Simulation summary

formula  space group  case  method  theoretical band gap [eV]  observed
C13H6F4O4Se  P212121  -  HSE06+D3(BJ)  3.62  -
Co4P4Se3S  R3  -  DFT (LDA)  0.93  -
ordered HfS1.5Se0.5  C2/m  -  HSE06+D3(BJ)  1.33  -
MgTe  F-43m  -  M06  4.08  band gap = 3.5 eV (quoted in the Experimental column of Table 1)
O12Tl6W  R-3  sheared by +6.75% between the [11-20] and [0001] axes  DFT (LDA)  0.23  -
MgSn2Cl6  C2/m  -  hybrid DFT (HSE06)  3.87  -
Mo3S8V  Cmcm  -  DFT-PBEsol  0.00  -
Ba2LaNbO6  C2/m  ε_[010] = +3%, uniaxial  B1WC  4.47  -
Al4Co2Fe  I4/mmm  -  PBEsol+SOC  0.00  -
LiO2  Pnnm  -  HSEsol  0.00  -
Bi2GeSb2Te7  P-3m1  -  GW (G0W0@r2SCAN)  0.69  -
Rb2CaH4  I4/mmm  -  BEEF-vdW  3.56  -